1. SrPbS2 (R-3m): r2SCAN+rVV10 volume 26.9 Å³ per atom
2. γ-lithium thiophosphate: r2SCAN volume 19.7 Å³ per atom
3. CaZrHg6 (Fm-3m, No. 225): PBEsol volume 21.9 Å³ per atom
4. Sr2CaPd2 (R-3): r2SCAN volume 29.3 Å³ per atom
5. TlAg(CN)2 (P4/mmm): r2SCAN volume 20.9 Å³ per atom
6. neodymium hafnate pyrochlore: r2SCAN volume 13.8 Å³ per atom
7. Sr3Au2O6 (Pmmm): r2SCAN volume 15.8 Å³ per atom
8. MgAuAl2 (Cmcm): PBEsol volume 17.9 Å³ per atom
9. CsAgTa2O6 (R3m): r2SCAN volume 13.4 Å³ per atom
10. potassium borohydride (P3m1, No. 156): r2SCAN volume 11.8 Å³ per atom [experiment: KBH4 (P42/nmc): volume = 12.01 Å³/atom (diffraction)]
11. Nd2InGe2 (P4/mbm, No. 127): r2SCAN volume 24.8 Å³ per atom [experiment: volume = 24.30 Å³/atom (diffraction)]
12. ThAsPo3 (P4/nmm): r2SCAN+rVV10 volume 32.5 Å³ per atom
13. TaNiH3 (Cmcm, No. 63): r2SCAN volume 7.0 Å³ per atom
14. InTiNbN4 (Ima2, No. 46): PBEsol volume 12.2 Å³ per atom
15. pyrite-type PdS2 (Pa-3): r2SCAN volume 17.4 Å³ per atom [experiment: PdS2 (Pbca): volume = 18.99 Å³/atom (diffraction)]
16. PbGe5Te6 (P3m1, No. 156): r2SCAN+rVV10 volume 28.8 Å³ per atom
17. SbSeBr (Pnma): HSE06 volume 32.0 Å³ per atom
18. CaScReH6 (F-43m, No. 216): r2SCAN volume 9.3 Å³ per atom
19. SrAu2Al2 (P4/nmm, No. 129): r2SCAN volume 21.2 Å³ per atom
20. Li2MgPt (F-43m, No. 216): r2SCAN volume 15.2 Å³ per atom
21. GeSiO3 (R-3, No. 148): rev-vdW-DF2 volume 12.4 Å³ per atom
22. Dy3Al3O8(CO3) (P6_3/mcm, No. 193), spin-unpolarized: r2SCAN volume 10.7 Å³ per atom
23. Ag3SBr3Cl (C2, No. 5): r2SCAN+rVV10 volume 24.5 Å³ per atom
24. Na5Ca5Au2O4 (R-3m, No. 166): r2SCAN volume 21.2 Å³ per atom
25. W2CoP3 (R-3m, No. 166): r2SCAN volume 13.7 Å³ per atom
26. SrCaSn2S4 (P4mm, No. 99): r2SCAN volume 25.2 Å³ per atom
27. cubic perovskite cesium calcium chloride: r2SCAN+rVV10 volume 30.9 Å³ per atom
28. ReNiRu2 (Pmm2): r2SCAN volume 13.2 Å³ per atom
29. NbZn2Ge (I4/mmm, No. 139): r2SCAN volume 15.6 Å³ per atom
30. ZrTi2O6 (Imma, No. 74): r2SCAN volume 11.2 Å³ per atom
31. KGdIrH6 (F-43m): r2SCAN volume 11.4 Å³ per atom
32. rock-salt strontium telluride (Fm-3m, No. 225): r2SCAN volume 37.7 Å³ per atom